Simulation summary

r2SCAN+rVV10 predicts that SnNa2GeI3Br3 (R3, No. 146) (spin polarisation off) has a density of 4.20 g/cm³ and a cohesive energy of 2.80 eV/atom. DFT-r2SCAN gives Ti3MgN4 (Pm-3m, No. 221) a least plasma energy over polarisations of 5.62 eV, a ratio of the second-greatest to the greatest of the three principal plasma energies of 1, a share of sunlight that a flat surface absorbs of 48 %, a transmittance of daylight through a film 10 nm thick of 70 %, a plasmonic quality −ε1/ε2 at 633 nm of 0.00 and a reflectance at 633 nm of 10 %. r2SCAN+U gives FeBa2KGe2O8 (P-3m1, No. 164) a bulk modulus of 91 GPa. Measurements on GeS (Pnma) find a formation enthalpy of -69 kJ/mol, or -0.358 eV/atom (298 K). r2SCAN+rVV10 predicts that GeS (P21/m, No. 11) has a formation energy of -0.27 eV per atom. In the lab, Sr2MnO4 (I4/mmm) shows a volume of 12.80 Å³/atom (diffraction). r2SCAN+U gives Sr2MnO4 (I4/mmm) a volume of 12.8 Å³ per atom. Boltzmann equation in r2SCAN+rVV10 gives SnAu3KSi2Te6 (P312, No. 149) (temperature: 300) a mean lattice thermal conductivity in r2SCAN with dispersion forces at 300 K of 0.41 W/(m K), a lattice thermal conductivity in its worst direction at 300 K by the Boltzmann equation in r2SCAN of 0.29 W/(m K), a ratio of the best direction's lattice thermal conductivity to the worst's at 300 K by the Boltzmann equation in r2SCAN of 2.23, a mean width of the phonons, as a share of their frequency, at 300 K by the Boltzmann equation in r2SCAN of 7.11 % and a share of the lattice thermal conductivity that is tunnelling between modes at 300 K by the Boltzmann equation in r2SCAN of 30.83 %. perturbation theory (r2SCAN) predicts that AcAs (Fm-3m) (temperature: 300, bands: hse06, carriers: electrons, doping: 19) has an electronic permittivity, as AMSET was given it of 13.9. r2SCAN+U+rVV10, without spin-orbit coupling, at 300 K gives Ni2SiO6 (P-31m, No. 162) a density-of-states mass of the electrons of 0.87 mₑ and a density-of-states mass of the holes of 1.22 mₑ. DFT-r2SCAN predicts that YTb4N3 (R-3m, No. 166) has a bulk modulus of 93 GPa. When Nb4Ba5O15 (P-3m1) is measured, the smallest direct gap is 3.9 eV (powder, diffuse reflectance) and the band gap is 3.85 eV (layered perovskite). DFT-HSE06 predicts that hexagonal perovskite Nb4Ba5O15 has a calculated least direct gap of 4.26 eV, a calculated band gap with spin-orbit coupling of 4.23 eV, a density of 6.28 g/cm³ and an energy above competing phases of -21 meV/atom. When VO (Fm-3m) is measured, the volume is 8.57 Å³/atom (diffraction). DFT-HSE06 gives VO (P63/mmc, No. 194) a volume of 9.8 Å³ per atom. DFT-r2SCAN predicts that AcVO3 (Pm-3m) has a net magnetic moment of 0.00 μB per atom.